When Li2H4O2BrI in Pmm2 (+0.5% uniaxial strain along [001]) is calculated with LDA, the volume is 13 Å³ per atom.
When HfNbP2 in R3m is calculated with optB88-vdW, the volume is 17 Å³ per atom.
When ZrCs2Br5I in I4mm is calculated with SevenNet-l3i5 (machine-learned potential), the volume is 41 Å³ per atom.
When GaMo2C MAX phase is calculated with HSEsol, the volume is 13 Å³ per atom.
When RbF2 in I4/mmm is calculated with r2SCAN+SOC, the volume is 19 Å³ per atom.
We ran r2SCAN on AgCuIn4 in P4/mmm and found that its volume is 22 Å³ per atom.
When Ti2CdC in R3m is calculated with PET-OMat-S (machine-learned potential), the volume is 15 Å³ per atom.
We ran r2SCAN on AuCs3O in Pm-3m and found that its volume is 39 Å³ per atom. Experiment gives AuCs3O (P63/mmc) a volume of 37.49 Å³/atom (diffraction).
We ran PBEsol on CuNb2 in P4/nmm and found that its volume is 16 Å³ per atom.
When Sn2Si3 in Imm2 (at 1.5 GPa) is calculated with PBEsol, the volume is 25 Å³ per atom.
When Ga2Al2As3Sb in C2 (-1% biaxial strain in the (001) plane) is calculated with mBEEF, the volume is 24 Å³ per atom.
When SbTe3 in P4/mmm is calculated with PET-MAD-S 1.6 (machine-learned potential), the volume is 32 Å³ per atom.
When Pt3K2Se4 in Fmmm is calculated with vdW-DF3-opt2 (remark: doubtful: it relaxed to a cell whose proportions differ from the given one's by over 8%), the volume is 25 Å³ per atom.
We ran r2SCAN on ZnO (+0.8% biaxial strain in the (11-20) plane) and found that its volume is 12 Å³ per atom. Experimentally, unstrained ZnO (P63mc) has a volume of 11.90 Å³/atom (293 K, diffraction).
We ran PBEsol on NbW3 in Immm (at 8 GPa) and found that its volume is 16 Å³ per atom.
We ran r2SCAN50 on TeSe3O in P1 (-2% biaxial strain in the (010) plane) and found that its volume is 28 Å³ per atom.